Calculated properties

We ran r²SCAN on TaNb (Pm-3m) and found that its bulk modulus is 189 GPa.
We ran PET-OMat-S (machine-learned potential) on B2NP (Pmc21) and found that its bulk modulus is 223 GPa.
When Al₂GaN₃ (No. 119) is calculated with PET-OMAD-S (machine-learned potential), the bulk modulus is 190 GPa.
We ran r²SCAN on Sn₂PdAg (No. 164) and found that its bulk modulus is 85 GPa.
When Ba2SrAl3Si3H3 (R3) is calculated with PBEsol, the bulk modulus is 54 GPa.
We ran PBEsol on ScS (P63/mmc) and found that its bulk modulus is 109 GPa.
We ran r²SCAN on CsAu (Pm-3m) and found that its bulk modulus is 14 GPa.
We ran PBEsol on AlSb (F-43m) and found that its bulk modulus is 54 GPa. Experiment gives AlSb (F-43m) a bulk modulus of 57.3 GPa (4-coordinated).
We ran PBEsol on α-GaN (at 12 GPa) and found that its bulk modulus is 241 GPa. Experimentally, GaN (wurtzite, P63mc) has a bulk modulus of 187 GPa (high-pressure X-ray diffraction).
We ran PBEsol on alpha-GeTe (No. 160) (-0.8% biaxial strain in the (0001) plane) and found that its bulk modulus is 45 GPa. Experiment gives unstrained GeTe (R3m) a bulk modulus of 49.9 GPa.
We ran PBEsol on PbSnSr₆O₂ (No. 225) and found that its bulk modulus is 48 GPa.
We ran PET-OMAD-S (machine-learned potential) on AlInPSb (No. 156) and found that its bulk modulus is 57 GPa.
When AlGa₂ScN₄ (No. 111) is calculated with PET-OMat-S (machine-learned potential), the bulk modulus is 160 GPa.
We ran PBEsol on Ba3SrCl8 (Pm-3m) and found that its bulk modulus is 35 GPa.
When NbMoCN (P3m1) is calculated with PBEsol, the bulk modulus is 348 GPa.
When NbHfSi (No. 156) is calculated with PET-MAD-S 1.6 (machine-learned potential), the bulk modulus is 129 GPa.
We ran PBEsol on HgTe (F-43m) (at 2 GPa) and found that its bulk modulus is 53 GPa. Experiment gives HgTe (F-43m) at ambient pressure a bulk modulus of 47.59 GPa.
When AlInP₂ (No. 156) (-3% biaxial strain in the (0001) plane) is calculated with PBEsol, the bulk modulus is 90 GPa.
When wurtzite AlN (P63mc) (+1% biaxial strain in the (10-10) plane) is calculated with PBEsol, the bulk modulus is 192 GPa. When unstrained AlN (wurtzite, P63mc) is measured, the bulk modulus is 202 GPa.
We ran PBEsol on VZrGe₂ (No. 123) and found that its bulk modulus is 116 GPa.
We ran PBE on rock salt LiCl and found that its bulk modulus is 32 GPa. When it is measured, the bulk modulus is 29.8 GPa (rocksalt, 298 K, isothermal, from compiled compressibilities).
When GeSiC₂ (No. 160) (+2.4% biaxial strain in the (0001) plane) is calculated with PBEsol, the bulk modulus is 151 GPa.
When Nb3Ir (Pm-3n) is calculated with PBEsol, the bulk modulus is 241 GPa.
When cubic ZnTe (+1% biaxial strain in the (001) plane) is calculated with PBEsol, the bulk modulus is 50 GPa. In experiments on unstrained ZnTe (cubic ZnS type, F-43m), the bulk modulus is 51 GPa (mean cation polyhedral modulus, equals crystal's by symmetry).
When AlTi (No. 164) is calculated with PBEsol, the bulk modulus is 108 GPa. Measurements on AlTi (γ, P4/mmm) find a bulk modulus of 110 GPa (298 K).
We ran PET-OMAD-S (machine-learned potential) on alpha-Ga2O3 (R-3c) and found that its bulk modulus is 211 GPa. Experimentally, Ga2O3 (R-3c) has a bulk modulus of 220 GPa (powder, synchrotron X-ray diffraction in a diamond-anvil cell).
We ran PBEsol on Ti₂WZrSi₄ (No. 119) and found that its bulk modulus is 139 GPa.
We ran PBEsol on SrCd2As2 (P-3m1) and found that its bulk modulus is 54 GPa.
We ran PBEsol on MgAgAs-type NiLuSb and found that its bulk modulus is 108 GPa.
When K₃BrO (No. 221) is calculated with PBEsol, the bulk modulus is 22 GPa.
We ran GFN1-xTB (tight binding) on Pb₂TeSe (No. 123) and found that its bulk modulus is 97 GPa.
We ran optB86b-vdW on GaLi (No. 227) and found that its bulk modulus is 44 GPa.